Compound & Space group & Functional & Result & measured \\
\hline
F$_5$KLuNa & C222$_1$ & r2SCAN+rVV10 & net magnetization 0.00 Bohr magnetons per atom & - \\
AsBa$_4$BiO & I4mm & DD-RSH-CAM with spin-orbit coupling & calculated DD-RSH-CAM E$_g$(min. direct) − E$_g$(fundamental) 0.00 eV & - \\
AcLa$_4$ & R$\bar{3}$m & isotropic Eliashberg theory in PBEsol & isotropic Eliashberg T$_c$ 6.7 K & - \\
MgS$_3$ & Fdd2 & HSE06 & calculated electronic band gap 2.06 eV & - \\
CInSc$_2$ & R$\bar{3}$m & r²SCAN & crystal density 4.86 g/cm^3; cohesive energy of the solid 5.20 eV per atom; DOS at the Fermi level 0.275 per eV per atom & - \\
H$_2$Rh$_3$Sc & R$\bar{3}$m & r²SCAN & formation energy from the elements -0.48 eV per atom & - \\
Br$_6$Rb$_2$SbTl & Fm$\bar{3}$m & a calculation of effective masses (r2SCAN on HSE06's structure, without spin-orbit coupling) & hole effective mass in the lightest direction 0.159 m0; effective hole mass m$_h$* along the direction of largest mass 0.159 m0; splitting between the top two valence bands at the VBM 2.11 eV; max(⟨m$_e$*⟩, ⟨m$_h$*⟩) 0.31 m0 & - \\
AuBaSb & P6$_3$/mmc & r²SCAN & average volume per atom 31.3 Å^3/atom & volume 30.26 Å³/atom (293 K, diffraction) \\
AsIn$_3$Se$_3$ & R3m & a calculation of effective masses (r2SCAN on HSE06+D3's structure, without spin-orbit coupling) & hole effective mass in the lightest direction 0.97 m0; effective hole mass m$_h$* along the direction of largest mass 20.33 m0; splitting between the top two valence bands at the VBM 0.00 eV; minimum CB to CB+1 separation ΔE$_{min}$ around the CBM 1.46 eV; minimum VB1–VB2 splitting over states near the VBM 0.00 eV & - \\
BiIn & P4/nmm & r2SCAN+rVV10 & average volume per atom 30.6 Å^3/atom & volume 29.88 Å³/atom (diffraction) \\
Ca$_6$N$_2$SeSi & R32 & HSE06 & calculated minimum direct energy gap 1.05 eV; crystal density 2.88 g/cm^3; energy relative to the most stable decomposition products -6 meV per atom & - \\
In$_3$LuY$_3$Zr & P$\bar{3}$1m & r²SCAN & max. atomic moment 0.55 μB; spontaneous magnetization 0.00 T; magnitude of the spin polarisation of the Fermi-level density of states 0.0 %; E(lowest non-FM order) − E(FM) -18 meV per magnetic atom & - \\
HfBeSi & P63/mmc & r²SCAN & average volume per atom 14.0 Å^3/atom & - \\
BrNbO$_2$ & Ama2 & HSE06 & calculated electronic band gap 2.59 eV & - \\
BaO$_3$Ti & C222$_1$ & r²SCAN & average volume per atom 13.7 Å^3/atom & BaO3Ti (R3m): volume 12.84 Å³/atom (diffraction) \\
Br$_2$ClK & P4/nmm & r²SCAN & crystal density 2.68 g/cm^3; energy relative to the most stable decomposition products 7 meV per atom; cohesive energy of the solid 2.32 eV per atom & - \\